Calculated properties

With r²SCAN, we obtain for Ca2AgSn2 (C2/m, monoclinic) a volume per atom of 27.0 Å^3/atom.

With r²SCAN, we obtain for YNi4Rh2 (I4/mmm, tetragonal) a volume per atom of 13.7 Å^3/atom.

Calculations on NiAu6Zn2 (C2/m, monoclinic) with r²SCAN yield a volume per atom of 15.9 Å^3/atom.

Calculations on K2HgSe2 (C2/m) with r2SCAN+rVV10 yield a volume per atom of 35.8 Å^3/atom.

Calculations on Hf4Ni3Ir (Pmm2) with r²SCAN yield a volume per atom of 16.6 Å^3/atom.

With r²SCAN, we obtain for MnFe2Ir (P4/mmm) a volume per atom of 12.8 Å^3/atom.

With r²SCAN, we obtain for Rb2Sr2UO6 (C2/m) a volume per atom of 20.2 Å^3/atom.

With r²SCAN, we obtain for Ac2O2S (P-3m1) a volume per atom of 22.1 Å^3/atom.

Calculations on SrCoRhP2 (I-4m2) with r²SCAN yield a volume per atom of 17.7 Å^3/atom.

Experimentally, CaMnP2O7 (P-1) has a volume of 11.81 Å³/atom (diffraction). Calculations on CaMnP2O7 (P21/c, monoclinic) with r2SCAN+U yield a volume per atom of 12.2 Å^3/atom.

With r²SCAN, we obtain for Mo4Co2C (Fd-3m, cubic) a volume per atom of 12.7 Å^3/atom.

Calculations on Rb4NbO4 (I-4, tetragonal) with r2SCAN+rVV10 yield a volume per atom of 29.4 Å^3/atom.

With r²SCAN, we obtain for VMo3P2 (Immm, orthorhombic) a volume per atom of 13.7 Å^3/atom.

When PrYbSe3 (Cmcm) is measured, the volume is 25.86 Å³/atom (diffraction). Calculations on PrYbSe3 (Cmcm, orthorhombic) with r2SCAN+rVV10 yield a volume per atom of 26.4 Å^3/atom.

With r2SCAN+U, we obtain for Mn2FeTi3(PO4)6 (R3, rhombohedral) a volume per atom of 12.4 Å^3/atom.

With r2SCAN+rVV10, we obtain for Sr2InAlSe5 (Cmc21, orthorhombic) a volume per atom of 26.1 Å^3/atom.